Task: estimate the HSE06 hybrid DFT result for ZnNa2K2As2 (R-3m, No. 166).
Answer: calculated smallest valence-to-conduction band separation at the same k-point 1.52 eV

Task: estimate the HSE06 hybrid DFT result for Ag3Cd3Ga11Te20 (R3).
Answer: calculated smallest valence-to-conduction band separation at the same k-point 1.83 eV

Task: estimate the HSE06 hybrid DFT result for Y2Gd2O4TeF2 (I4/mmm, No. 139).
Answer: calculated smallest valence-to-conduction band separation at the same k-point 2.43 eV, crystal density 6.72 g/cm3 and ΔE vs. competing phases 18 meV atom⁻¹

Task: estimate the r²SCANh result for TiBeO3 (R-3, No. 148).
Answer: calculated smallest valence-to-conduction band separation at the same k-point 4.62 eV, crystal density 3.65 g/cm3 and ΔE vs. competing phases 247 meV atom⁻¹

Task: estimate the HSE06 hybrid DFT result for Ta3Ag5F20 (Cmm2, No. 35).
Answer: calculated smallest valence-to-conduction band separation at the same k-point 4.32 eV, crystal density 5.43 g/cm3 and ΔE vs. competing phases 62 meV atom⁻¹

When MgO (magnesia, Fm-3m) is measured, the band gap is 7.8 eV.
Task: estimate the HSE06 hybrid DFT result for wurtzite MgO (P63mc).
Answer: calculated smallest valence-to-conduction band separation at the same k-point 5.15 eV

Task: estimate the HSE06 hybrid DFT result for Sr4Ga8Ge15 (I-42m).
Answer: calculated smallest valence-to-conduction band separation at the same k-point 0.55 eV

Experimentally, AlP (zincblende, F-43m) has a smallest direct gap of 3.62 eV (298 K).
Q: What does HSE06 hybrid DFT give for wurtzite AlP (P63mc, No. 186)?
A: The calculated smallest valence-to-conduction band separation at the same k-point is 3.22 eV.

Q: What does HSE06 hybrid DFT give for PbGe2Te3 (P3m1, No. 156)?
A: The calculated smallest valence-to-conduction band separation at the same k-point is 1.13 eV.

Task: estimate the r²SCAN+U result for Cr5Ho13Sb6O42 (P1, No. 1) (remark: 4f levels left out).
Answer: calculated smallest valence-to-conduction band separation at the same k-point 2.83 eV

Experiment gives SnS (orthorhombic puckered-layer (Pmcn), Pnma) a smallest direct gap of 1.28 eV (300 K, polarized reflection/transmission).
Task: estimate the HSE06 hybrid DFT result for SnS (P213, No. 198).
Answer: calculated smallest valence-to-conduction band separation at the same k-point 1.43 eV

Q: What does r²SCANh give for Ga4GeTe2Se2 (C2, No. 5)?
A: The calculated smallest valence-to-conduction band separation at the same k-point is 1.87 eV and the crystal density is 5.25 g/cm3.

Q: What does HSE06+D3 give for RbAgCdTe2 (Pnma)?
A: The calculated smallest valence-to-conduction band separation at the same k-point is 1.28 eV, the calculated band gap with SOC is 1.14 eV, the crystal density is 5.95 g/cm3 and the ΔE vs. competing phases is 43 meV atom⁻¹.

Q: What does HSE06 hybrid DFT give for LuBi3O6 (Pc)?
A: The calculated smallest valence-to-conduction band separation at the same k-point is 3.81 eV.

Q: What does r²SCANh give for ordered ZnTe0.75S0.25 (Pmc21, No. 26)?
A: The calculated smallest valence-to-conduction band separation at the same k-point is 2.37 eV, the calculated band gap with SOC is 2.15 eV, the crystal density is 5.39 g/cm3 and the ΔE vs. competing phases is 36 meV atom⁻¹.

Task: estimate the HSE06 hybrid DFT result for ordered Cd0.25Zn0.75Sb2 (P21, No. 4).
Answer: calculated smallest valence-to-conduction band separation at the same k-point 1.25 eV

Q: What does HSE06 hybrid DFT give for Ge2Si2IBr (P2/m)?
A: The calculated smallest valence-to-conduction band separation at the same k-point is 1.37 eV and the calculated band gap with SOC is 1.24 eV.

Q: What does HSE06 hybrid DFT give for Cu2Mg2Hg3CdGa2Te10 (C2)?
A: The calculated smallest valence-to-conduction band separation at the same k-point is 1.17 eV.

Q: What does HSE06 hybrid DFT give for Ba4Sr7GaSb9 (Iba2)?
A: The calculated smallest valence-to-conduction band separation at the same k-point is 1.37 eV.

Task: estimate the r²SCANh result for BeBi2O4 (Fddd, No. 70).
Answer: calculated smallest valence-to-conduction band separation at the same k-point 2.74 eV, calculated band gap with SOC 2.38 eV, crystal density 8.65 g/cm3 and ΔE vs. competing phases 141 meV atom⁻¹

Experimentally, HfO2 (phase not stated) has a smallest direct gap of 5.9 eV and a band gap of 5.5 eV.
Q: What does HSE06 hybrid DFT give for HfO2 (Pmn21)?
A: The calculated smallest valence-to-conduction band separation at the same k-point is 5.80 eV and the calculated band gap with SOC is 5.44 eV.

Q: What does HSEsol give for ordered Ge0.25Si0.75C (Pmn21, No. 31)?
A: The calculated smallest valence-to-conduction band separation at the same k-point is 3.39 eV, the calculated band gap with SOC is 3.12 eV, the crystal density is 4.04 g/cm3 and the ΔE vs. competing phases is 91 meV atom⁻¹.

Task: estimate the HSE06 hybrid DFT result for AlMg2AgS4 (I-42m, No. 121).
Answer: calculated smallest valence-to-conduction band separation at the same k-point 3.76 eV

Experiment gives ScN (Fm-3m) a smallest direct gap of 2.1 eV (rock-salt) and a density of 4.21 g/cm³ (B1).
Q: What does HSE06 hybrid DFT give for rock-salt ScN (Fm-3m)?
A: The calculated smallest valence-to-conduction band separation at the same k-point is 2.00 eV and the crystal density is 4.33 g/cm3.